First-principles data

HSE06 run on PtK₂Te₂ [Immm, orthorhombic] finished: calculated VBM–CBM gap = 1.52 eV
HSE06 run on H₄OCdCl₂I₂ [C2/m, monoclinic] finished: calculated VBM–CBM gap = 3.42 eV
HSE06 run on VP₂O₆ [C2/c, monoclinic] finished: calculated VBM–CBM gap = 4.14 eV
r²SCAN run on Al₆C₅ [P3̄m1, trigonal] finished: calculated VBM–CBM gap = 0.10 eV
HSE06 run on FeC [F4̄3m, cubic] finished: calculated VBM–CBM gap = 0.84 eV
r²SCAN+rVV10 run on Nb₃O₇ [P2₁/m, monoclinic] finished: calculated VBM–CBM gap = 0.00 eV
DD-RSH-CAM with spin-orbit coupling run on AgBa₂P [R3̄m, rhombohedral] finished: calculated VBM–CBM gap = 1.29 eV
HSE06 run on Ga₈In₉Cu₁₈GdO₃₆ [P1, triclinic] finished: calculated VBM–CBM gap = 1.92 eV
HSE06 run on Ga₁₅ScO₂₄ [R3, rhombohedral] finished: calculated VBM–CBM gap = 4.76 eV
r²SCAN+rVV10 run on 1T-FeTe2 [P-3m1] finished: calculated VBM–CBM gap = 0.00 eV; vs lab value: FeTe2 (marcasite, Pnnm): band gap 0.92 eV (polycrystal, thermal gap, from data above 600 K)
r²SCAN run on V₂₆Ti₂₇YC₅₄ [P3̄m1, trigonal] finished: calculated VBM–CBM gap = 0.00 eV
HSE06 run on chalcopyrite ZnSiAs2 [I-42d] finished: calculated VBM–CBM gap = 1.79 eV; vs lab value: band gap 1.7 eV